DFT results

Sr3Hf3Sb2P4 in #2, cell parameters taken from Ba3Hf3Sb2P4 | r²SCAN+SOC | density of states within about 0.4 eV of the Fermi energy 0.155 states/eV per atom
HfPdCuIn in #216 | TPSS (remark: doubtful: it includes the strain energy of another functional's geometry) | E_f -0.46 eV per atom
AgH3N3C3O3Cl in R3m | AM05 | average ε_∞ 2.784 | n_avg (long-wavelength limit, mean over directions) 1.669 | birefringence Δn (n_e − n_o) -0.248
lithium metaaluminate in #122 | HISS | V/N 10.0 Å³/atom; vs expt.: LiAlO2 (P41212): volume = 10.52 Å³/atom (diffraction)
Sr2AlNbO6 in Fm-3m | G0W0+BSE | E_b (lowest direct exciton) 0.959 eV | reflectance (589 nm) 11.72 % | RI at 589 nm 2.041
Cd2MgSeTe2 in #5 | PBEsol | v_t (polycrystal) 1.769 km/s | elastic Debye temperature θ_D 196.7 K
Sr2TlInBr2Cl4 in #1 | vdW-DF-cx (remark: doubtful: it relaxed to a cell whose proportions differ from the given one's by over 8%) | calculated VBM–CBM gap 3.54 eV
Y2PdN2 in #139 | WC | density of states within about 0.2 eV of the Fermi energy 0.069 states/eV per atom
Ga5AlSb6 in #25 | HSE06 | calculated VBM–CBM gap 0.96 eV
PbNb2GaSb2 in #115 | rev-vdW-DF2 (remark: doubtful: the pseudopotential, basis or grid may have caused an error) | minimum optical phonon frequency ω_min at the Γ point (imaginary modes negative) -138.4 1/cm
YInSe3 in #62 | r2SCAN | mass density 5.765 g/cm^3 | mean distance to the closest neighbouring atom 2.721 Å | a-axis lattice constant 7.392 Å | unit cell dimension b 10.15 Å | c-axis length 6.768 Å | average first-shell bond length around the Se site 2.799 Å
W2Si in #140 | optB86b-vdW | density of states within about 0.2 eV of the Fermi energy 0.600 states/eV per atom
rock-salt PbTe in Fm-3m, +2.25% uniaxial strain along [110] | N12 | strain energy 2.330 meV atom⁻¹ | uniaxial stress (tension positive) 1.014 GPa
Be5CdTe6 in #157 | PBEsol | static relative permittivity 9.2
spinel titanium(IV) sulfide, (110)-plane biaxial strain: -1.5% | r2SCAN | mass density 3.217 g/cm^3 | mean distance to the closest neighbouring atom 2.415 Å | smallest first-neighbour distance of titanium 2.412 Å | longest Ti bond length in the first coordination shell 2.428 Å | lattice strain perpendicular to the (110) planes 0.896 %; vs expt.: unstrained TiS2 (C6, P-3m1): density = 3.27 g/cm³
zirconium(II) oxide in #129 | r2SCAN | V/N 12.9 Å³/atom; vs expt.: ZrO (Fm-3m): volume = 12.33 Å³/atom (diffraction)